{"compound": "Al₂SiO₅", "space_group": "No. 58", "method": "r2SCAN", "net spin moment [μB/atom]": 0.00}
{"compound": "Ta₂ZnBa₃O₉", "space_group": "No. 164", "method": "HSE06", "net spin moment [μB/atom]": 0.00}
{"compound": "NdPt3B", "space_group": "P4mm", "system": "(110) surface", "method": "r2SCAN", "electron work function [eV]": 3.85}
{"compound": "TiZr₃O₈", "space_group": "No. 42", "method": "r2SCAN", "net spin moment [μB/atom]": 0.00}
{"compound": "GaFe", "space_group": "No. 221", "system": "no spin", "method": "r2SCAN", "V/N [Å^3/atom]": 11.6, "experimental value": "GaFe (R-3m): volume = 13.33 Å³/atom (diffraction)"}
{"compound": "C12H5N18", "space_group": "P-1", "method": "r2SCAN+rVV10", "V/N [Å^3/atom]": 9.3}
{"compound": "Zn₅Dy", "space_group": "No. 191", "method": "r2SCAN", "formation energy from the elements [eV per atom]": -0.35}
{"compound": "InCu₂BS₄", "space_group": "No. 82", "method": "r2SCAN", "aa component of the lattice thermal conductivity tensor at 300 K (BTE with r2SCAN force constants) [W/(m K)]": 4.34, "lattice thermal conductivity along the b axis at 300 K (BTE, r2SCAN) [W/(m K)]": 4.34, "c-axis lattice thermal conductivity at 300 K from the Boltzmann transport equation with r2SCAN [W/(m K)]": 4.32, "Λ at κ_cum/κ_L = 0.5 (r2SCAN phonon BTE, 300 K) [nm]": 64.2, "κ_L (avg., isotopically pure, 300 K, r2SCAN-BTE) [W/(m K)]": 4.38, "relative weight of four-phonon processes in the scattering of heat-conducting phonons at 300 K (r2SCAN Boltzmann transport) [%]": 12.8}